Benchmark for half-Heusler DyPtBi

Lattice constant a. Calculations give 6.664 Å with PBEsol and 6.779 Å with PBE. Experiment gives 6.644 Å (single crystal).